[rigid-ion Morse (force field)] K2NiF4-type Sr2SnO4 in I4/mmm: volume = 15.0 Å3/atom
[DFT-PBE] HfSi in Cmmm: volume = 17.7 Å3/atom; vs measured: HfSi (Pnma): volume 16.97 Å³/atom (diffraction)